Calculated properties

1. K2TlCl3 in Cmcm: r²SCAN+rVV10 V/N 30.1 Å³ per atom
2. ThPb in P4/mmm: DFT-r2SCAN V/N 30.3 Å³ per atom; vs measured: ThPb (I41/amd): volume = 29.15 Å³/atom (diffraction)
3. Rh3SnB in P4/mbm: DFT-PBE V/N 14.2 Å³ per atom
4. La2CuBr in Fm-3m: DFT-r2SCAN V/N 26.1 Å³ per atom
5. CaBe2O3 in Cmc21: DFT-r2SCAN V/N 9.1 Å³ per atom
6. NaCrTe3 in Cmcm: DFT-PBE V/N 31.4 Å³ per atom
7. Ba3Co2FeO8 in P21/m: r²SCAN+U V/N 14.0 Å³ per atom
8. Ac2MnPoO6 in Fm-3m: PBE+U V/N 15.6 Å³ per atom
9. YAgS2 in R3m: DFT-r2SCAN V/N 23.7 Å³ per atom
10. KFe2Co2As4 in P2/m: DFT-r2SCAN V/N 22.8 Å³ per atom
11. Be2MnO3 in Pca21: r²SCAN+U+rVV10 V/N 8.6 Å³ per atom
12. ZrCo3B2 in P6/mmm: DFT-r2SCAN V/N 10.2 Å³ per atom; vs measured: volume = 10.39 Å³/atom (diffraction)
13. RbCoBr3 in P63/mmc: r²SCAN+rVV10 V/N 28.6 Å³ per atom
14. η-carbide-type Mo3Fe2GeN: DFT (LDA) V/N 11.7 Å³ per atom
15. cesium hydrogen sulfide in Pnma: DFT-r2SCAN V/N 26.4 Å³ per atom
16. Rb2HfBi2 in Ibam: DFT-r2SCAN V/N 45.1 Å³ per atom